Crystal & Symmetry & System & Functional & Remark & Result & measured \\
\hline
TiPdAuIn & F-43m & - & AM05 & - & formation energy -0.47 eV per atom & - \\
FeAuF$_6$ & R-3 & +0.8% biaxial strain parallel to (10-10) & BLYP & - & magnetic moment 0.38 μB per atom & - \\
SnHg$_3$STe$_3$ & Pmm2 & - & DFT (PBEsol) & - & lowest optical phonon at the zone centre (negative if imaginary) 12.43 cm⁻¹ & - \\
CaN2Cl2 & C2/m & +1.6% biaxial strain in the (001) plane & G0W0+BSE & - & energy of the lowest bright exciton 7.921 eV; refractive index at 589 nm with excitons 1.547 & - \\
9R-zinc(II) sulfide & R3m & - & r2SCAN+D3(BJ)-ATM & - & lowest optical phonon at the zone centre (negative if imaginary) 65.39 cm⁻¹; mean electronic relative permittivity 5.402; long-wavelength refractive index (mean over directions) 2.324; birefringence (extraordinary less ordinary index) 0.016 & ZnS (phase not stated): electronic permittivity = 5.13; ZnS (wurtzite, P63mc): size of the birefringence = 0.004 (single crystal, at 1400 nm); ZnS (β, cubic, F-43m): refractive index = 2.368 (single crystal, at 589 nm) \\
delafossite copper(I) aluminate & R-3m & - & MACE-MPA-0 (machine-learned potential) & - & lowest optical phonon at the zone centre (negative if imaginary) 149.1 cm⁻¹ & - \\
HfFeIrIn & F-43m & -2.4% biaxial strain parallel to (110) & PET-MAD-S 1.6 (machine-learned potential) & - & lowest optical phonon at the zone centre (negative if imaginary) 163.0 cm⁻¹ & - \\
GeSSe & P3m1 & - & rSCAN & - & density of states within about 0.2 eV of the Fermi level 0.086 states/eV per atom & - \\
CaCuO2 & P4/mmm & +3% biaxial strain in the (100) plane & DFT (PBEsol) & - & lowest optical phonon at the zone centre (negative if imaginary) -81.92 cm⁻¹ & - \\
SrAlSi & P4/nmm & - & r2SCAN meta-GGA & - & density 3.283 g/cm³; mean distance to the nearest neighbour 2.805 Å; lattice constant a 4.273 Å; lattice constant c 7.907 Å; mean distance from the Sr site to its 9 nearest neighbours 3.367 Å & - \\
KIrSe$_2$ & P-3m1 & - & DFT (PBEsol) & doubtful & static dielectric constant 12.0 & - \\
V4GaGe & P4/mmm & +1% biaxial strain in the (001) plane & HSE06 hybrid DFT & without LO-TO splitting & highest zone-center phonon 354 cm⁻¹ & - \\
TiPdAu$_2$ & Pmmn & - & EAM (force field) & - & lowest optical phonon at the zone centre (negative if imaginary) 53.43 cm⁻¹ & - \\
CuAlSeS & Pm & - & r2SCAN+D4 & - & static dielectric constant 6.2 & - \\
Zr$_2$CuSn & P4/mmm & - & DFT (PBEsol) & - & lowest optical phonon at the zone centre (negative if imaginary) 86.46 cm⁻¹ & - \\
gallium(II) sulfide & C2/m & - & HSEsol & - & calculated smallest direct gap 2.655 eV & GaS (P63/mmc): smallest direct gap = 2.79 eV (powder, diffuse reflectance) \\